## Sc4InN5(110) surface [I4/mmm, tetragonal], 4.6 Å slab
PBE results
ionization potential: 3.71 eV

## Rh2O3(II)-type In2O3
PBE results
volume: 12.9 Å³ per atom
measured: In2O3 (R-3c): volume 12.61 Å³/atom (diffraction)

## SnGe3Si2N8 [Pm]
LAK results
computed widest gap near the Fermi level: 3.148 eV
computed gap between filled and empty levels: 3.148 eV

## HfZr2GeO8 [Pmmm]
PBEsol results
mean electron effective mass: 0.37 electron masses

## Ge3Si3N8 [R3], neutral Ge-on-Si antisite, 28-atom cell
PBE results
mean outward shift of the defect site's first shell of neighbours: 0.096 Å
largest shift of a host atom: 0.104 Å

## NbWS4, Ta substituting for Nb in a sheet, 1 in 6
r2SCAN+SOC results
density of states within about 0.4 eV of the Fermi level: 0.390 states/eV per atom

## Sr2ZrTiO6 [I4/m, tetragonal], neutral vacancy on the Zr sublattice (VZr), 40 atoms per supercell
r2SCAN+D3(BJ)-ATM results
net spin moment of the cell: 4 μB
largest spin moment on one atom: 0.632 μB

## HfSn, film, in (11-20) orientation,, ~8 Å thick, outermost Hf replaced by Rh
PBEsol results
work function: 4.31 eV

## Sc2TiSiO7(010) surface [Cm, monoclinic], 8.7 Å slab
PBE results
electron affinity: 2.57 eV

## LaBO3(010) surface [Pnma, orthorhombic], 10.2 Å slab
PBEsol results
mean distance to the nearest neighbour: 1.571 Å
distance between the film's outermost nuclei: 9.714 Å
shortest distance between two atoms: 1.341 Å

## Ti2HfCN2 [I4/mmm, tetragonal], Se substitutional on C (SeC), 1 out of 5
r2SCAN results
density of states within about 0.4 eV of the Fermi level: 0.354 states/eV per atom

## SnSiGe2 [P-4m2, tetragonal]
LDA results
transverse speed of sound in a polycrystal: 3.025 km/s
elastic Debye temperature: 347.2 K

## TiSiC2 [R3m, rhombohedral], P substitutional on C (PC) (next to 3 Si and 1 Ti), doped with 7.14% phosphorus
HSE06 results
remark: doubtful
net spin moment of the cell: 0.500 μB
largest spin moment on one atom: 0.140 μB

## HfNbCN(11-20) surface [P3m1, trigonal], 9.3 Å slab
PBEsol results
surface energy: 3.41 J/m²

## pilsenite (Bi4Te3), (11-20) surface, 6.7 Å slab
PBE results
surface energy: 0.37 J/m²

## W2MoSi6 [C222], (001) surface, 13.2 Å film
PBEsol results
mean distance to the nearest neighbour: 2.497 Å
distance between the film's outermost nuclei: 11.10 Å
shortest distance between two atoms: 2.430 Å